Calculated properties

Task: estimate the r2SCAN+U result for monoclinic CuMg5O6 in C2/m, no. 12.
Answer: maximum local magnetic moment 0.71 μB, saturation magnetisation μ_0M_s 0.00 T and energy by which FM order is favored over the best competing order -3 meV per magnetic atom

Task: estimate the DFT (r2SCAN) result for defect chalcopyrite manganese gallium selenide.
Answer: maximum local magnetic moment 4.30 μB, saturation magnetisation μ_0M_s 0.00 T and energy by which FM order is favored over the best competing order -8 meV per magnetic atom
Experiment gives MnGa2Se4 (I-4) an ordered moment of 4.8 μB (for Mn, neutron powder diffraction at 4.2 and 3 K).

Q: What does DFT (r2SCAN) give for cubic NbV2O7 in Pa-3, no. 205 (remark: the magnetic order is undecided)?
A: The maximum local magnetic moment is 0.26 μB, the saturation magnetisation μ_0M_s is 0.06 T, the absolute spin polarisation at the Fermi level is 60 % and the energy by which FM order is favored over the best competing order is 4 meV per magnetic atom.

Q: What does DFT (r2SCAN) give for YFe2Ge2 in I4/mmm?
A: The maximum local magnetic moment is 2.76 μB, the saturation magnetisation μ_0M_s is 0.74 T, the absolute spin polarisation at the Fermi level is 4 % and the energy by which FM order is favored over the best competing order is 32 meV per magnetic atom.

Task: estimate the DFT (r2SCAN) result for Ti3InN in Pm-3m.
Answer: maximum local magnetic moment 0.38 μB, saturation magnetisation μ_0M_s 0.00 T, absolute spin polarisation at the Fermi level 0.00 % and energy by which FM order is favored over the best competing order -14 meV per magnetic atom

Q: What does DFT (r2SCAN) give for monoclinic Sr2RhHfO6 in C2/m, no. 12?
A: The maximum local magnetic moment is 0.50 μB, the saturation magnetisation μ_0M_s is 0.09 T and the energy by which FM order is favored over the best competing order is 34 meV per magnetic atom.

Q: What does r2SCAN+U give for monoclinic Li4Ni3Ti3Sb2O16 in C2/m, no. 12?
A: The maximum local magnetic moment is 1.69 μB, the saturation magnetisation μ_0M_s is 0.00 T and the energy by which FM order is favored over the best competing order is -4 meV per magnetic atom.

Task: estimate the r2SCAN+U result for orthorhombic neodymium orthoferrite (remark: 4f moments left out).
Answer: maximum local magnetic moment 3.93 μB, saturation magnetisation μ_0M_s 0.00 T and energy by which FM order is favored over the best competing order -228 meV per magnetic atom
Measurements on it find an ordered moment of 4.57 μB (for Fe, 43 K, neutron powder diffraction) and a saturation magnetisation of 0.0062 T (orthoferrite, weak net moment).

Task: estimate the DFT (r2SCAN) result for orthorhombic TbFeAl in Amm2, no. 38 (remark: 4f moments left out).
Answer: maximum local magnetic moment 2.84 μB, saturation magnetisation μ_0M_s 0.15 T, absolute spin polarisation at the Fermi level 4 % and energy by which FM order is favored over the best competing order -11 meV per magnetic atom
In experiments on TbFeAl (MgZn2 type, P63/mmc), the saturation moment per atom is 2.15 μB.

Q: What does r2SCAN+U give for ilmenite nickel titanate in R-3, no. 148?
A: The maximum local magnetic moment is 1.69 μB, the saturation magnetisation μ_0M_s is 0.00 T and the energy by which FM order is favored over the best competing order is -2 meV per magnetic atom.
Experimentally, it has an ordered moment of 2.25 μB (ilmenite, for Ni) and a saturation moment per atom of 0.446 μB (in a saturating field, 1.5 K, pulsed-field magnetisation).

Q: What does DFT (r2SCAN) give for CaEr2Fe4Ge4 in Immm (remark: 4f moments left out)?
A: The maximum local magnetic moment is 2.74 μB, the saturation magnetisation μ_0M_s is 0.00 T, the absolute spin polarisation at the Fermi level is 0.00 % and the energy by which FM order is favored over the best competing order is -99 meV per magnetic atom.

Task: estimate the r2SCAN+U result for triclinic NiInW2O8 in P1, no. 1.
Answer: maximum local magnetic moment 1.69 μB, saturation magnetisation μ_0M_s 0.09 T and energy by which FM order is favored over the best competing order -35 meV per magnetic atom

Task: estimate the DFT (r2SCAN) result for rhombohedral FeCo5Al4 in R-3m, no. 166.
Answer: maximum local magnetic moment 3.01 μB, saturation magnetisation μ_0M_s 0.00 T, absolute spin polarisation at the Fermi level 0.00 % and energy by which FM order is favored over the best competing order -4 meV per magnetic atom

Task: estimate the DFT (r2SCAN) result for tetragonal U2RuGa8 in P4/mmm, no. 123.
Answer: maximum local magnetic moment 2.21 μB, saturation magnetisation μ_0M_s 0.00 T, absolute spin polarisation at the Fermi level 0.00 % and energy by which FM order is favored over the best competing order -117 meV per magnetic atom

Q: What does r2SCAN+rVV10 give for Mn5O8 in C2/m?
A: The maximum local magnetic moment is 3.94 μB, the saturation magnetisation μ_0M_s is 0.00 T and the energy by which FM order is favored over the best competing order is -46 meV per magnetic atom.
As measured, it has an ordered moment of 3.8 μB (for Mn, give or take 0.2, the largest of three sites, at 9 K, by neutron diffraction, on a powder).

Q: What does DFT (r2SCAN) give for Mn3FeSi4 in R3?
A: The maximum local magnetic moment is 2.11 μB, the saturation magnetisation μ_0M_s is 0.91 T, the absolute spin polarisation at the Fermi level is 53 % and the energy by which FM order is favored over the best competing order is 55 meV per magnetic atom.

Task: estimate the DFT (r2SCAN) result for hexagonal Sr3CoN3 in P6_3/m, no. 176 (remark: the magnetic order is undecided).
Answer: maximum local magnetic moment 2.19 μB and saturation magnetisation μ_0M_s 0.00 T

Task: estimate the DFT (r2SCAN) result for Ce4Ge5Si2 in Cm (remark: the magnetic order is undecided).
Answer: maximum local magnetic moment 1.00 μB, saturation magnetisation μ_0M_s 0.00 T and absolute spin polarisation at the Fermi level 0.00 %

Q: What does DFT (r2SCAN) give for tetragonal Y3Si2 in P4/mbm, no. 127 (remark: the magnetic order is undecided)?
A: The maximum local magnetic moment is 0.12 μB, the saturation magnetisation μ_0M_s is 0.07 T and the absolute spin polarisation at the Fermi level is 16 %.

Task: estimate the DFT (r2SCAN) result for V2Mn3Al in Cmmm.
Answer: maximum local magnetic moment 3.11 μB, saturation magnetisation μ_0M_s 0.57 T and absolute spin polarisation at the Fermi level 73 %

Task: estimate the r2SCAN+U result for Mn3(AsO4)2 in I-4.
Answer: maximum local magnetic moment 4.31 μB, saturation magnetisation μ_0M_s 0.12 T and energy by which FM order is favored over the best competing order -15 meV per magnetic atom

Task: estimate the DFT (r2SCAN) result for FeIr5 in Cmmm.
Answer: maximum local magnetic moment 3.23 μB, saturation magnetisation μ_0M_s 0.00 T, absolute spin polarisation at the Fermi level 0.00 % and energy by which FM order is favored over the best competing order -33 meV per magnetic atom

Q: What does r2SCAN+rVV10 give for rhombohedral Ni4As3Se5 in R3, no. 146?
A: The maximum local magnetic moment is 0.58 μB, the saturation magnetisation μ_0M_s is 0.04 T, the absolute spin polarisation at the Fermi level is 3 % and the energy by which FM order is favored over the best competing order is -13 meV per magnetic atom.

Task: estimate the r2SCAN+U result for rhombohedral MgCoZr(PO4)3 in R3c, no. 161.
Answer: maximum local magnetic moment 3.06 μB, saturation magnetisation μ_0M_s 0.00 T and energy by which FM order is favored over the best competing order -23 meV per magnetic atom